GeSn (R-3m) was studied in PBE, where its atomic volume equals 30.4 A^3/atom. Within PBE, C2TaV (P-6m2) is found to have an atomic volume of 10.2 A^3/atom. MgGe2SiO5 (P3m1) (at 0.5 GPa) was studied in rVV10, where its atomic volume equals 13.2 A^3/atom. As measured, BaF2 (Fm-3m) has a volume of 19.86 Å³/atom (diffraction). Within r2SCAN, frankdicksonite (BaF2) is found to have an atomic volume of 20.1 A^3/atom. Within PBEsol, C2Ge5Pb (P3m1) (under 8 GPa) is found to have an atomic volume of 16.3 A^3/atom. Measurements on PbSe (Fm-3m) find a volume of 28.45 Å³/atom (120 K, diffraction). rock-salt PbSe (Fm-3m) was studied in MS2, where its atomic volume equals 28.9 A^3/atom. BaHf2O6Sr (P4/mmm) (+0.5% equibiaxial strain in (110)) was studied in PBEsol, where its atomic volume equals 14.1 A^3/atom. CdHgTe2 (P3m1) was studied in SevenNet-0 (machine-learned potential), where its atomic volume equals 36.7 A^3/atom. Within PET-MAD-S 1.6 (machine-learned potential), HfO8TiZr2 (P-4m2) (under 8 GPa) is found to have an atomic volume of 10.5 A^3/atom. In2SeTe (R3m) was studied in optB88-vdW, where its atomic volume equals 33.6 A^3/atom. Experimentally, unstrained K2Se (Fm-3m) has a volume of 37.69 Å³/atom (diffraction). antifluorite K2Se (-1.5% equibiaxial strain in (001)) was studied in LDA, where its atomic volume equals 34.2 A^3/atom. Experiment gives unstrained MoP (P-6m2) a volume of 14.35 Å³/atom (diffraction). hexagonal MoP (under uniaxial strain of -0.8% in the [0001] direction) was studied in optB88-vdW, where its atomic volume equals 14.8 A^3/atom. Al2NiCu (Fm-3m) was studied in EAM (force field), where its atomic volume equals 13.7 A^3/atom. When Fe2Zr (Fd-3m) is measured, the volume is 14.83 Å³/atom (diffraction). Within PBEsol, C15 Fe2Zr is found to have an atomic volume of 13.9 A^3/atom. Within PBEsol, AlC2Cr4Sn (P-6m2) (-1.2% equibiaxial strain in (0001)) is found to have an atomic volume of 11.4 A^3/atom. Nd3Fe5HfO14 (P321) was studied in PBE+U, where its atomic volume equals 13.5 A^3/atom. 1T-HfSe2 was studied in rev-vdW-DF2, where its atomic volume equals 25.2 A^3/atom. When AuLi2Sn (F-43m) is measured, the volume is 16.68 Å³/atom (diffraction). Within PET-MAD-S 1.6 (machine-learned potential), AuLi2Sn (F-43m) is found to have an atomic volume of 17.0 A^3/atom. Sb4SeTe5 (Cm) was studied in r2SCAN+D3(BJ), where its atomic volume equals 32.4 A^3/atom. Ge5N8Si (Pm) (under uniaxial strain of +0.5% in the [010] direction) was studied in MACE-MPA-0 (machine-learned potential), where its atomic volume equals 12.3 A^3/atom. Within r2SCAN, O8Ti3Zr (Immm) (+1% equibiaxial strain in (001)) is found to have an atomic volume of 11.2 A^3/atom. AlHfLuO5 (Amm2) (under 2 GPa) was studied in optB88-vdW, where its atomic volume equals 13.2 A^3/atom. Within r2SCAN, Pb2STe (Pmm2) (-1.5% equibiaxial strain in (100)) is found to have an atomic volume of 31.3 A^3/atom. AsIn7P6 (R3m) was studied in PET-OMat-S (machine-learned potential), where its atomic volume equals 26.9 A^3/atom. Within PET-OMat-S (machine-learned potential), Al3AsSe3 (R3m) is found to have an atomic volume of 24.0 A^3/atom. FeMnNi (P3m1) (under uniaxial strain of -1.5% in the [0001] direction) was studied in PBEsol, where its atomic volume equals 10.1 A^3/atom. In the lab, S2Ti (C2/m) shows a volume of 39.12 Å³/atom (diffraction). Within LDA, S2Ti (P63/mmc) is found to have an atomic volume of 17.7 A^3/atom. Within PBE, Li16N8OSb2 (R-3) (under 9 GPa) is found to have an atomic volume of 9.0 A^3/atom. Experiment gives CoFe (Pm-3m) a volume of 11.66 Å³/atom (diffraction). Within EAM (force field), CoFe (Pmm2) is found to have an atomic volume of 11.4 A^3/atom. AlAuLu (F-43m) was studied in MACE-MPA-0 (machine-learned potential), where its atomic volume equals 23.2 A^3/atom. Measurements on unstrained NbO4Sb (Pna21) find a volume of 13.47 Å³/atom (diffraction). NbO4Sb (Pna21) (-0.5% equibiaxial strain in (001)) was studied in r2SCAN, where its atomic volume equals 13.5 A^3/atom. CNSc2 (R-3m) was studied in r2SCAN, where its atomic volume equals 12.1 A^3/atom.